[hybrid DFT (HSE06)] CdGa4Sb4S (space group R3m), +1.6% uniaxial strain along [11-20]: cell volume per atom = 28.5 A^3/atom
[HSE06+D3(BJ)] C10H12Br2CuN4O2 (space group P-1), at 1 GPa: cell volume per atom = 10.0 A^3/atom [experiment: C10H12Br2CuN4O2 (P-1) at ambient pressure: volume 10.84 Å³/atom (123 K, diffraction)]
[PET-OMat-S (machine-learned potential)] CaPb4Se5 (space group I4/m, no. 87): cell volume per atom = 29.4 A^3/atom
[hybrid DFT (HSE06)] Ti2Mo3 (space group R-3m, no. 166): cell volume per atom = 15.6 A^3/atom
[r²SCAN+D3(BJ)] C18H10Cl2O2S2 (space group P-1), -0.75% uniaxial strain along [100]: cell volume per atom = 10.9 A^3/atom [experiment: unstrained C18H10Cl2O2S2 (P-1): volume 11.20 Å³/atom (130 K, diffraction)]
[r²SCAN+D3(BJ)] AlSF (space group P-1): cell volume per atom = 16.7 A^3/atom
[GFN1-xTB (tight binding)] Mo2TiPtSe8 (space group P2/m, no. 10), at 2 gigapascals (remark: doubtful: it relaxed to a cell whose proportions differ from the given one's by over 8%): cell volume per atom = 19.3 A^3/atom
[DFT-PBEsol] Ge3AsO4F3 (space group P1, no. 1): cell volume per atom = 17.5 A^3/atom
[MACE-MPA-0 (machine-learned potential)] Fe2InSi (space group P4/mmm, no. 123): cell volume per atom = 13.6 A^3/atom
[DFT-PBEsol] B4SbAsP2 (space group Pm): cell volume per atom = 13.5 A^3/atom
[DFT-PBEsol] Pb4STe3 (space group R-3m, no. 166), biaxially strained by +1.5% in the (0001) plane: cell volume per atom = 31.7 A^3/atom
[DFT-PBEsol] ScCoTiSi2 (space group C2/m, no. 12), biaxially strained by +3% in the (100) plane: cell volume per atom = 15.1 A^3/atom
[MACE-MPA-0 (machine-learned potential)] In3Sc2P5 (space group R-3m, no. 166): cell volume per atom = 20.3 A^3/atom
[BEEF-vdW] LiMnAu2 (space group Fm-3m, no. 225), parallel (FM) spin order: cell volume per atom = 16.6 A^3/atom
[mBEEF] stillwellite-type BaBPO5: cell volume per atom = 13.0 A^3/atom [experiment: volume 12.75 Å³/atom (diffraction)]
[HSE06+D3] As2S3 (space group P-1): cell volume per atom = 25.7 A^3/atom [experiment: volume 24.42 Å³/atom (diffraction)]
[PET-MAD-S 1.6 (machine-learned potential)] V2GaC MAX phase: cell volume per atom = 11.8 A^3/atom
[SCAN] TaN (space group P-62m, no. 189): cell volume per atom = 11.3 A^3/atom [experiment: volume 11.34 Å³/atom (diffraction)]
[PET-OMAD-S+D3(BJ) (machine-learned potential)] scrutinyite-type SnO2, biaxially strained by -1.5% in the (100) plane: cell volume per atom = 11.6 A^3/atom [experiment: unstrained SnO2 (P42/mnm): volume 11.92 Å³/atom (diffraction)]
[DFT (r2SCAN)] FePt2 (space group I4_1/amd, no. 141), non-spin-polarized: cell volume per atom = 13.6 A^3/atom
[DFT-PBEsol] Pd5Ni4 (space group Immm, no. 71), ferromagnetic (100) planes stacked antiferromagnetically: cell volume per atom = 12.8 A^3/atom
[DFT (r2SCAN)] ZnB4O7 (space group Cmcm): cell volume per atom = 7.6 A^3/atom
[hybrid DFT (HSE06)] TiNi6Ge (space group P4/mmm, no. 123): cell volume per atom = 11.2 A^3/atom
[DFT-PBEsol] Pb3Ge12Si (space group R3m, no. 160): cell volume per atom = 25.8 A^3/atom